Calculated properties

Formula & Space group & Case & Functional & Remark & Result & measured \\
\hline
Hf8C5N3 & R-3m & (0001) surface, ending in half a plane of Hf over 4 C & r²SCAN & - & workfunction 3.34 eV & - \\
alumotantite (aluminium tantalate) & - & native Ta interstitial & HSE & further charges may be stable & transition level ε(0/-1) measured from the VBM 4.12 eV; transition level ε(0/-1) measured down from the CBM 0.84 eV & - \\
orthorhombic NdTe$_{2}$Se & Cmcm & - & r²SCAN+rVV10 & - & cell volume per atom 29.0 A^3/atom & volume 28.31 Å³/atom (diffraction) \\
orthorhombic Cu$_{2}$CdSiTe$_{2}$S$_{2}$ & Fmm2 & Si-site vacancy, at the chemical potential limit most favorable to the defect & r²SCAN with HSE06 band edges & further charges may be stable & defect formation energy of the +2 charge state for E$_{F}$ at the valence band edge 2.19 eV; defect formation energy of the +1 charge state for E$_{F}$ at the valence band edge 2.41 eV; defect formation energy of the 0 charge state for E$_{F}$ at the valence band edge 2.78 eV; defect formation energy of the -3 charge state for E$_{F}$ at the valence band edge 4.75 eV; defect formation energy of the -4 charge state for E$_{F}$ at the valence band edge 6.62 eV & - \\
hexagonal potassium bismuthide & P6$_{3}$/mmc & neutral Bi-site vacancy, Bi-rich growth conditions & r²SCAN+rVV10 & - & formation enthalpy 1.99 eV & - \\
trigonal TaBS & P$\bar{3}$m1 & - & r²SCAN+rVV10 & - & B–B nearest-neighbor distance 1.85 Å; minimum tantalum–boron bond distance d$_{min}$ 2.42 Å; minimum tantalum–sulfur bond distance d$_{min}$ 2.46 Å & - \\
SrRhTeO6 & P312 & (10-11) surface, ending in O over O and Te, from the bulk band edges & r²SCAN & - & EA 5.64 eV & - \\
orthorhombic Cs$_{2}$KTiF$_{6}$ & Immm & (101)-oriented surface, a half-occupied layer of K termination above Cs, from the bulk band edges & HSE & The ionisation energy lies outside the usual range, so it may be wrong & EA -0.91 eV & - \\
β-sodium gallate & - & O-site C, 4a site, fractional coordinates 0.04, 0.59, 0.36, growth limit where the defect forms most readily & r²SCAN with HSE06 band edges & further charges may be stable & defect formation energy of the +2 charge state for E$_{F}$ at the valence band edge -0.26 eV; defect formation energy of the +1 charge state for E$_{F}$ at the valence band edge 2.03 eV; defect formation energy of the 0 charge state for E$_{F}$ at the valence band edge 3.86 eV; defect formation energy of the -1 charge state for E$_{F}$ at the valence band edge 7.70 eV; defect formation energy of the -2 charge state for E$_{F}$ at the valence band edge 13.07 eV & - \\
monoclinic Sr$_{2}$InNbO$_{6}$ & P2$_{1}$/c & (010)-oriented surface, O termination above O, from the bulk band edges & HSE & - & ionization potential (IP) 7.71 eV & - \\
rhombohedral Ba$_{2}$Ni$_{2}$Ir & R$\bar{3}$m & - & r²SCAN+rVV10 & - & minimum nickel–iridium bond distance d$_{min}$ 2.47 Å; minimum barium–nickel bond distance d$_{min}$ 2.77 Å & - \\
cubic Ba$_{2}$AlSbO$_{6}$ & Fm$\bar{3}$m & (100)-oriented surface, AlSbO$_{4}$ termination above Ba$_{2}$O$_{2}$, from the bulk band edges & HSE & - & EA 4.05 eV & - \\
ZnTiF6 & R-3 & O on F's site, in the growth that favours it most & r²SCAN with HSE06 band edges & - & formation energy ΔE$_{f}$ with the Fermi level at the center of the bandgap 1.97 eV & - \\
CsCl-type ScAl & - & dilute Y impurity & r²SCAN & it replaces Sc & dissolution enthalpy under solute-saturated conditions 0.31 eV; volume change 8.6 Å³ per solute atom; strongest solute–vacancy binding energy among neighboring sites 0.09 eV & - \\
rhombohedral ZnIn$_{4}$P$_{4}$S & R3m & (11$\bar{2}$0)-oriented surface, ZnIn$_{4}$P$_{4}$S termination above ZnIn$_{4}$P$_{4}$S, from the bulk band edges & HSE & - & ionization potential (IP) 5.44 eV & - \\
B-Ta2O5 & C2/c & Cr on Ta's site & r²SCAN with HSE06 band edges & - & transition level ε(+1/0) measured from the VBM 1.59 eV; transition level ε(+1/0) measured down from the CBM 3.10 eV; transition level ε(0/-1) measured from the VBM 2.04 eV; transition level ε(0/-1) measured down from the CBM 2.65 eV; transition level ε(-1/-2) measured from the VBM 2.26 eV; transition level ε(-1/-2) measured down from the CBM 2.43 eV & - \\
monoclinic Mn$_{2}$NbSe$_{6}$ & C2/m & (40$\bar{1}$)-oriented surface, Se (out of MnSe) termination above Mn (out of MnSe) and Se & r²SCAN+rVV10 & - & Δz of surface Se (positive away from the slab center) -0.08 Å & - \\
rhombohedral MoTeO$_{6}$ & R$\bar{3}$ & Mo-site Co & r²SCAN with HSE06 band edges & further charges may be stable & full width at half maximum of the emission band at 300 K for hole capture at charge -2 0.43 eV & - \\
tetragonal ordered Mg$_{0.25}$Zn$_{0.75}$Se & I$\bar{4}$2m & Mg-site Al & r²SCAN with HSE06 band edges & - & transition level ε(+1/0) measured from the VBM 2.65 eV; transition level ε(+1/0) measured down from the CBM 0.03 eV & - \\
orthorhombic Ta$_{3}$SiTe$_{6}$ & Pnma & - & r²SCAN+rVV10 & - & calculated E$_{g}$ (1L) 0.00 eV & - \\
EuNi2Ge2 & I4/mmm & - & r²SCAN & - & cell volume per atom 16.9 A^3/atom & - \\
monoclinic SrMgP$_{3}$O$_{2}$N$_{5}$ & P2$_{1}$/c & N-on-O antisite defect, 4e position (0.21, 0.09, 0.13), grown under conditions most conducive to this defect & r²SCAN with HSE06 band edges & - & defect formation energy of the 0 charge state for E$_{F}$ at the valence band edge 2.23 eV; defect formation energy of the -1 charge state for E$_{F}$ at the valence band edge 3.34 eV & - \\
monoclinic PdSbSe$_{4}$ & C2/m & - & r²SCAN+rVV10 & - & out-of-plane distance between a layer's outermost nuclei 3.13 Å; interlayer spacing in the crystal 5.85 Å; shortest interlayer contact 3.56 Å & - \\
monoclinic AgSiTeO$_{6}$ & C2/c & (010)-oriented surface, Si termination above 2 O and 2 O & r²SCAN & - & Δz of surface Si (positive away from the slab center) -0.39 Å & - \\